Calculations on Cd at the Lu position in M-type LuTaO4 (substitution level 1/4) with r2SCAN meta-GGA yield an a-axis length of 6.976 Å, a cell length b of 10.87 Å, a c lattice constant of 5.043 Å, a mean dopant–neighbour distance over the 8 closest atoms of 2.399 Å and a volume change per atom of 0.921 %.

Calculations on TiPt5P (P4/mmm) with r2SCAN meta-GGA yield an a-axis length of 3.933 Å and a c lattice constant of 6.879 Å.

Calculations on Gd at the La position (12-fold site) in La3Cu (P4/mmm) (substitution level 1/24) with DFT (PBEsol) yield an a-axis length of 3.627 Å, a c lattice constant of 8.514 Å, a mean dopant–neighbour distance over the 12 closest atoms of 3.614 Å and a volume change per atom of -0.032 %.

Calculations on PuH3 (P-3m1) with DFT (PBEsol) yield an a-axis length of 3.659 Å and a c lattice constant of 6.518 Å.

With r2SCAN meta-GGA, we obtain for Co at the Al position in Cu2Sb-type MnAlGe (P4/nmm) (substitution level 1/8) an a-axis length of 3.830 Å, a c lattice constant of 5.984 Å, a mean dopant–neighbour distance over the 9 closest atoms of 2.589 Å and a volume change per atom of -1.348 %.

With r2SCAN meta-GGA, we obtain for Na at the K position in KInH (R-3m) (substitution level 1/8) an a-axis length of 5.097 Å, a c lattice constant of 20.74 Å, a mean dopant–neighbour distance over the 4 closest atoms of 2.971 Å and a volume change per atom of -1.635 %.

With r2SCAN meta-GGA, we obtain for FePd9Ag2 (P4/mmm) an a-axis length of 3.930 Å and a c lattice constant of 11.73 Å.

Calculations on Ba2FeWO6 double perovskite (Fm-3m) with r2SCAN meta-GGA yield an a-axis length of 8.093 Å. Experimentally, it has a = 8.135 Å (diffraction).

Calculations on S substituting for N (next to 1 C) in CoC4N6 (Pnnm) (1 in 24) with r2SCAN meta-GGA yield an a-axis length of 6.782 Å, a cell length b of 6.783 Å, a c lattice constant of 7.143 Å, a d_avg (doped site to nearest atom) of 1.548 Å and a volume change per atom of 1.933 %.

With HSE06 hybrid DFT, we obtain for LaYO3 (P6/mmm) an a-axis length of 6.112 Å, a c lattice constant of 6.314 Å, a crystal density of 4.484 g cm⁻³, a mean distance to the closest neighbouring atom of 2.334 Å and a minimum interatomic distance of 2.310 Å.

Calculations on Sb at the Sn position (site 2 of 3) in SnGeTe2 (C2) (substitution level 1/9) with r2SCAN meta-GGA yield an a-axis length of 7.552 Å, a cell length b of 13.73 Å, a c lattice constant of 7.592 Å, a mean dopant–neighbour distance over the 6 closest atoms of 3.181 Å and a volume change per atom of -0.519 %.

With r2SCAN meta-GGA, we obtain for Zn at the Al position (site 3 of 5) in InAl5As2Sb4 (P3m1) (substitution level 1/20) an a-axis length of 4.278 Å, a c lattice constant of 21.19 Å, a mean dopant–neighbour distance over the 4 closest atoms of 2.544 Å and a volume change per atom of -0.344 %.